tetragonal La3Sc3Hg2C2 in P-4m2, #115 by DFT (PBE) -> average DOS within approximately ±0.2 eV of the Fermi level 0.782 states/eV per atom
tetragonal TiNi in P4/nmm, #129, at 7.5 GPa by DFT (r2SCAN) -> average DOS within approximately ±0.2 eV of the Fermi level 1.045 states/eV per atom, average Fermi velocity 2.451 10⁵ m/s
orthorhombic ScTiN2 in Pmmn, #59, +2% uniaxial strain along [010], other dimensions held by DFT-LDA -> average DOS within approximately ±0.2 eV of the Fermi level 0.315 states/eV per atom
L21 Ru2FeSn, -2.4% biaxial strain in the (001) plane by DFT (PBEsol) -> average DOS within approximately ±0.2 eV of the Fermi level 0.690 states/eV per atom, average Fermi velocity 3.327 10⁵ m/s, DOS spin polarization near E_F 47.12 %, largest single-site spin moment (m_max) 3.032 μ_B, E_strain 15.85 meV atom⁻¹, direction-averaged in-plane stress σ_ip (positive for tension) -6.995 GPa; vs experimental value: Ru2FeSn (Fm-3m): ordered moment = 3.16 μB (for Fe, at 15 K, by neutron diffraction, on a powder)
GaSbSe3, sheet, +1% biaxial strain in its plane by DFT-LDA (remark: doubtful) -> average DOS within approximately ±0.2 eV of the Fermi level 0.253 states/eV per atom
hexagonal Li2Pt in P6/mmm, #191 by DFT (r2SCAN) (remark: doubtful) -> average DOS within approximately ±0.2 eV of the Fermi level 0.218 states/eV per atom
tetragonal RuCuGa in I4mm, #107 by DFT (PBEsol) -> average DOS within approximately ±0.2 eV of the Fermi level 0.959 states/eV per atom, average Fermi velocity 2.984 10⁵ m/s
orthorhombic ordered Hf0.6Zr0.2Ti0.2N in Imm2, #44, +1.5% biaxial strain in the (001) plane by DFT (PBE) -> average DOS within approximately ±0.2 eV of the Fermi level 0.356 states/eV per atom, E_strain 7.905 meV atom⁻¹, direction-averaged in-plane stress σ_ip (positive for tension) 7.227 GPa
monoclinic Ni3Sn3In in Cm, #8 by DFT (PBEsol) -> average DOS within approximately ±0.2 eV of the Fermi level 0.507 states/eV per atom
Fe2CoIn in P4/mmm by revTPSS -> average DOS within approximately ±0.2 eV of the Fermi level 0.714 states/eV per atom, average Fermi velocity 2.985 10⁵ m/s, DOS spin polarization near E_F -47.37 %, largest single-site spin moment (m_max) 2.604 μ_B
rock-salt HfN in Fm-3m, #225 by RPBE -> average DOS within approximately ±0.2 eV of the Fermi level 0.318 states/eV per atom, average Fermi velocity 10.48 10⁵ m/s
hexagonal ordered W0.5Mo0.5Sb in P-6m2, #187, +1.6% biaxial strain in the (10-10) plane by revPBE -> average DOS within approximately ±0.2 eV of the Fermi level 0.560 states/eV per atom, average Fermi velocity 4.750 10⁵ m/s
orthorhombic TiWAl2Co2 in Imm2, #44 by DFT (r2SCAN) -> average DOS within approximately ±0.2 eV of the Fermi level 1.127 states/eV per atom
tetragonal Ca2SnPCl3 in P4/mmm, #123 by DFT (PBEsol) (remark: doubtful: the k-mesh, or the interpolation on it, may be too coarse) -> average DOS within approximately ±0.2 eV of the Fermi level 0.129 states/eV per atom
rhombohedral CoNiSi4 in R-3m, #166, +1% biaxial strain in the (10-10) plane by DFT (PBE) -> average DOS within approximately ±0.2 eV of the Fermi level 0.183 states/eV per atom
rhombohedral Ga2Te3 in R-3m, #166 by DFT-LDA -> average DOS within approximately ±0.2 eV of the Fermi level 0.358 states/eV per atom